We ran PBE0 on Rb₂K₂ZnBi₂ (R3̄m, no. 166) and found that its calculated bandgap energy is 1.60 eV.
When NaCu₂AsSe₄ (P4̄2m, no. 111) is calculated with HSE06, the calculated bandgap energy is 0.00 eV.
When MnMo₇ (P4/mmm, no. 123) is calculated with LDA, the calculated bandgap energy is 0.00 eV.
Measurements on unstrained BeTe (F-43m) find a band gap of 2.8 eV (indirect). We ran GGA-PBEsol on zinc-blende BeTe (+2.4% axial strain along [110] at fixed cross-section) and found that its calculated bandgap energy is 1.69 eV.
When NbRu2Al (P4/mmm) (-1.5% biaxial strain in the (100) plane) is calculated with GGA-PBEsol, the calculated bandgap energy is 0.00 eV.
When TlNO₂ (P3₁21, no. 152) (+2.4% (0001) biaxial strain, out-of-plane dimension fixed) is calculated with HSE06, the calculated bandgap energy is 3.36 eV.
Measurements on Gd2MoO6 (C2/c) find a band gap of 3.28 eV (powder, absorption edge from reflection spectrum). We ran r²SCAN on Gd2MoO6 (I-42m) and found that its calculated bandgap energy is 3.58 eV.
When IrIn₂BiO₈ (Cmmm, no. 65) is calculated with TM, the calculated bandgap energy is 0.00 eV.
We ran r²SCAN on Pd₅Mg (P6̄2m, no. 189) and found that its calculated bandgap energy is 0.00 eV.
When Al₄Si₂SeS (C2, no. 5) is calculated with HSE06, the calculated bandgap energy is 1.68 eV.
When In₄NPAs₂ (P4̄m2, no. 115) is calculated with HSE06, the calculated bandgap energy is 0.00 eV.
When Li₂TeBr₆ (R3̄, no. 148) is calculated with RS-DDH, the calculated bandgap energy is 3.61 eV.